DFT results

1. CoAl6Si2 [P-62m]: r2SCAN compression modulus 104 GPa
2. InAuMg$_{2}$S$_{4}$ (31$\bar{1}$) [No. 8]: r2SCAN (remark: perhaps lowered by a distortion) surface energy 0.40 J m-2
3. scheelite-type MoSrO$_{4}$, temperature: 300, grain: 20: PBEsol phonon thermal conductivity κ$_{ph}$ in the best heat-conducting direction at 300 K (Boltzmann transport, PBEsol functional) 3.20 W/m·K, average lattice thermal conductivity of the isotopically pure crystal at 300 K (BTE, PBEsol) 3.11 W/m·K, PBEsol-BTE ratio of four-phonon to total scattering for heat-transporting modes at T = 300 K 8.1 %, mean free path at which the normalised cumulative κ$_{ph}$ reaches 0.5 at 300 K in PBEsol BTE calculations 13.8 nm, κ$_{L}$ along a at 300 K (PBEsol, phonon BTE) 3.20 W/m·K, PBEsol phonon thermal conductivity in the b direction at 300 K from Boltzmann transport theory 3.20 W/m·K; vs experimental value: thermal conductivity 4.2 W/(m K) (in the basal plane, 300 K)
4. Al$_{3}$CuAs$_{2}$Se$_{2}$ [No. 115]: r²SCAN+rVV10 ρ 4.26 g/cm^3, decomposition energy (negative if stable) 10 meV atom⁻¹, cohesive energy (E$_{coh}$) 4.02 eV/atom
5. In4As3S [I-42m], (102) surface: r²SCAN+rVV10 surface energy 0.52 J m-2
6. olivine-type Mg$_{2}$SiSe$_{4}$: HSE06 mean atomic volume 23.4 Å3/atom
7. GaCdSbTe [No. 160], temperature: 300, grain: 50: Boltzmann equation in r²SCAN+rVV10 average κ$_{L}$ at 300 K (BTE, r2SCAN) 6.97 W/m·K, lowest principal lattice thermal conductivity at 300 K from the phonon Boltzmann equation with r2SCAN force constants 6.02 W/m·K, r2SCAN Boltzmann-transport lattice thermal conductivity anisotropy (highest/lowest direction) at 300 K 1.24, mean relative phonon linewidth at 300 K (BTE, r2SCAN) 1.27 %, proportion of κ$_{L}$ due to wave-like phonon tunnelling at 300 K (Boltzmann equation, r2SCAN) 0.66 %, orientationally averaged lattice contribution to the thermal conductivity for a crystallite size of 50 nm at 300 K (vdW-corrected r2SCAN) 3.1 W/m·K
8. cotunnite-type CaH2 [Pnma], (102) surface: r²SCAN+rVV10 valence band maximum below the vacuum level 5.37 eV
9. Y$_{2}$Ge$_{5}$ [No. 59]: G₀W₀@r²SCAN hot-electron lifetime at 2 eV (G0W0) 13.1 fs, λ$_{IMFP}$ of electrons at an energy of 2 eV (G0W0) 7.2 nm, λ$_{IMFP}$ of electrons at an energy of 5 eV (G0W0) 1.1 nm, G0W0 quasiparticle lifetime of holes 2 eV below the Fermi level 6.7 fs, inelastic mean free path (IMFP) of 2 eV holes from G₀W₀ 3.1 nm
10. Sc$_{2}$ZnO$_{4}$ spinel (111): r2SCAN surface energy 1.56 J m-2
11. Hf$_{2}$AcN$_{3}$ [No. 164]: r2SCAN ω$_{p}$,mid/ω$_{p}$,max (principal values) 1, planar-surface α$_{s}$ 38 %, T$_{vis}$ (daylight, 10 nm thick film) 68 %, LSPR quality factor −ε′/ε″ (λ = 633 nm) 1.48, reflectance (633 nm) 69 %, polarised reflectance contrast ΔR at 633 nm 5 points
12. HfSrN$_{2}$ [No. 129]: G0W0 with spin-orbit coupling computed VBM–CBM gap 2.79 eV